Simulation summary

copper mercury indium telluride (CuHgInTe3) (space group C222_1) was studied in r2SCAN meta-GGA, where its cell volume per atom equals 32 Å³ per atom. scandium sulfide (Sc3S4) (space group Cmmm) was studied in linear response in PBEsol, where its EPC constant λ equals 0.23. Within r2SCAN meta-GGA, iridium boride (Ir3B2) (space group Fdd2) is found to have a crystal density of 16.73 g/cm3, an E_hull (compound itself excluded from the hull) of 31 meV per atom, a cohesive energy E_c of 6.96 eV/atom and a total DOS at the Fermi energy of 0.57 per eV per atom. Within r2SCAN meta-GGA, TaPt intermetallic (space group P4/mmm) is found to have a ΔE_f of -0.7 eV/atom. InSbSe4 (space group P2/m) was studied in r2SCAN+rVV10, from the Fermi surface, where its mean intraband plasma frequency equals 0.89 eV. Within r2SCAN+rVV10, Cd2Zn2TeSe3 (space group C2) is found to have a ΔE_f of -0.7 eV/atom. Within r2SCAN+rVV10, from the Fermi surface, Tl2Sb3Te6 (space group R-3m) is found to have a mean intraband plasma frequency of 2.30 eV. BeZnSn2As4 (space group I-4) (temperature: 300, bands: hse06, carriers: electrons, doping: 19) was studied in strained cells' stresses (r2SCAN), where its longitudinal elastic stiffness given to AMSET equals 119 GPa. ScAgIn2 intermetallic (space group P4/mmm) was studied in r2SCAN meta-GGA, where its ⟨ε_2^inter⟩ (λ = 800–2500 nm) equals 25.5, its spectrally averaged (700–1350 nm) volume-normalised absorption of a small nanosphere in water equals 6.4 μm² per μm³ and its spectrally averaged (400–700 nm) volume-normalised absorption of a small nanosphere in water equals 16.5 μm² per μm³. Within r2SCANh, magnesium mercury oxide (MgHg2O3) (space group Cmc2_1) is found to have a magnetic moment of 0.0 Bohr magnetons per atom. gold sulfide (Au2S) (space group Pn-3m) was studied in rev-vdW-DF2, where its cell volume per atom equals 25 Å³ per atom. When it is measured, the volume is 21.09 Å³/atom (diffraction). monoclinic InTaO4 was studied in Boltzmann equation in r2SCAN, where its wave-like tunneling fraction of the lattice thermal conductivity at 300 K from the Boltzmann transport equation with r2SCAN equals 2.60 %, its ratio of largest to smallest principal lattice thermal conductivity at 300 K from the phonon Boltzmann equation at the r²SCAN level equals 1.68, its minimum over directions of the r2SCAN lattice thermal conductivity (LTC) at 300 K equals 9.54 W m-1 K-1, its ⟨Γ/ω⟩ (phonon BTE, r2SCAN, 300 K) equals 1.42 % and its average κ_L at 300 K (BTE, r2SCAN) equals 12.76 W m-1 K-1. Ba2RhC2 (space group P-3m1) was studied in r2SCAN meta-GGA, where its modulus of rigidity equals 14 GPa and its modulus of elasticity equals 39 GPa. Cs2HgAsI6 (space group Fm-3m) was studied in G₀W₀@r2SCAN, where its G0W0 band narrowing at the Fermi level (r2SCAN starting point) equals -10 %, its G0W0 occupied bandwidth (r2SCAN starting point) equals 6.01 eV and its G_0W_0(r²SCAN) QP spectral weight Z at the Fermi energy equals 0.70. Within the Bethe-Salpeter equation (on r2SCAN's bands), Sn2Si2O7 (space group P-1) is found to have a BSE binding energy of the lowest singlet exciton of 0.747 eV, an exciton singlet–triplet splitting of 173.0 meV and an energy difference ΔE between the first non-dark singlet state and the lowest singlet state of 87 meV. Within r2SCAN+rVV10, Sc3Sb2Se (space group P-3m1) is found to have a cell volume per atom of 23 Å³ per atom. Within r2SCAN+rVV10, a (0 0 1)-oriented surface of RbPb2Sn2 intermetallic (space group I4/mmm) is found to have a surface formation energy of 0.4 J/m². Within r2SCAN+rVV10, a (0 0 1)-oriented surface of suredaite (PbSnS3) is found to have a surface formation energy of 0.3 J/m². Within DFT (PBEsol), a (0 0 1)-oriented surface of Y2MgGa2 intermetallic (space group P4/mbm) is found to have a surface formation energy of 1.4 J/m². Y3Se2S2 (space group C2/m) was studied in r2SCAN meta-GGA, where its cell volume per atom equals 26 Å³ per atom. Within an optimally tuned hybrid (PBE-based), ZnBe2Se3 (space group Cc) is found to have an optimally tuned α_SR of 37.2 % and a ⟨r²⟩ − ⟨r⟩² of the Wannier function used for tuning of 2.51 Å². Within HSE06 hybrid DFT, Sr5Ta4O15 (space group P-3m1) is found to have a calculated min. direct gap of 4.51 eV and a calculated band gap including spin-orbit coupling of 4.39 eV. In the lab, Sr5Ta4O15 (P-3m1) shows a band gap of 4.75 eV (powder) and a band gap of 4.75 eV (hexagonal, powder). CdAlSbTe (space group Pmn2_1) was studied in r2SCAN+rVV10, where its crystal density equals 5.11 g/cm3, its E_hull (compound itself excluded from the hull) equals 6 meV per atom and its cohesive energy E_c equals 2.96 eV/atom. A (1 1 -2)-oriented surface of LaPtAu2 intermetallic (space group C2/c) was studied in r2SCAN meta-GGA, where its surface formation energy equals 0.9 J/m². Ac2TeSe (space group R-3m) was studied in r2SCAN+rVV10, where its magnetic moment equals 0.0 Bohr magnetons per atom. Within r2SCAN meta-GGA, V3O7 (space group I4/mmm) is found to have a crystal density of 3.80 g/cm3, an E_hull (compound itself excluded from the hull) of 5 meV per atom, a cohesive energy E_c of 5.92 eV/atom and a total DOS at the Fermi energy of 0.11 per eV per atom. In the lab, V3O7 (C2/c) shows a density of 3.58 g/cm³. La6FePb2 intermetallic (space group Fm-3m) was studied in r2SCAN, with independent particles, where its film extinction coefficient at 193 nm equals 2.06 and its thin-film refractive index (n) at λ = 193 nm equals 0.54. silver cadmium oxide (Ag2CdO4) (space group I4_1/amd) was studied in HSE06 hybrid DFT, where its κ_ph at 300 K along the most thermally conductive direction, from the BTE at the HSE06 level equals 22.63 W m-1 K-1 and its κ_L enhancement of the isotopically pure crystal over natural abundance at 300 K in HSE06 equals 1.68 %. Within r2SCAN meta-GGA, niobium chromium silicide (Nb4CrSi3) (space group I4/mcm) is found to have a ΔE_f of -0.6 eV/atom. Within linear response in r2SCAN, SrPdIn4 intermetallic (space group Cmcm) is found to have an electron-phonon coupling strength from r²SCAN with any correction for spin-orbit interaction of 0.43. Within r2SCAN+rVV10, cesium palladium antimonide (CsPd2Sb) (space group Pmmn) is found to have a crystal density of 6.73 g/cm3, an E_hull (compound itself excluded from the hull) of 5 meV per atom, a cohesive energy E_c of 3.60 eV/atom and a total DOS at the Fermi energy of 0.45 per eV per atom. lutetium silicide (LuSi2) (space group Cmcm) was studied in r2SCAN, from the optical spectrum, where its Drude plasma frequency equals 5.47 eV.